DFT results

- AlAsBiFeO₆ (R3): PBE volume 12.8 Å³/atom
- LiSbTe2 (P-3m1): PET-OMAD-S (machine-learned potential) volume 27.4 Å³/atom
- GaN₅Sc₃Y (Cm): PET-MAD-S 1.6 (machine-learned potential) volume 11.8 Å³/atom
- MoNb₂W₃ (P3m1): LDA volume 15.9 Å³/atom
- Ge₂Ni₂Y (I4/mmm): MACE-MPA-0 (machine-learned potential) volume 16.3 Å³/atom
- As₃In₅P₂ (Imm2): GFN1-xTB (tight binding) volume 27.4 Å³/atom
- Al₄As₂PSb (Cm): PBE volume 24.4 Å³/atom
- Cu₃S₂Se₂Ta (Cmm2): PET-OMat-S+D3(BJ) (machine-learned potential) volume 20.6 Å³/atom
- GaP (R-3m): PET-MAD-S 1.6 (machine-learned potential) volume 20.3 Å³/atom; vs experimental value: GaP (F-43m): volume = 20.24 Å³/atom (diffraction)
- monoclinic Li₂O₃Zr (C2/c): MACE-MPA-0+D3(BJ) (machine-learned potential) volume 10.1 Å³/atom
- PtSiSr (P2₁3): PET-MAD-S 1.6 (machine-learned potential) volume 23.0 Å³/atom
- O₄ScTa (I4̄m2): SevenNet-l3i5 (machine-learned potential) volume 13.5 Å³/atom
- HfZrCSi (Pmc21): PBEsol volume 14.1 Å³/atom
- AlIn₄P₃Sb₂ (Cm): PBEsol volume 27.5 Å³/atom
- Al₃Ga₂InN₆ (P1): PBEsol (remark: doubtful: it relaxed to a cell whose proportions differ from the given one's by over 8%) volume 11.5 Å³/atom
- SrCa2F6 (P-3m1): PET-MAD-S 1.6 (machine-learned potential) volume 14.4 Å³/atom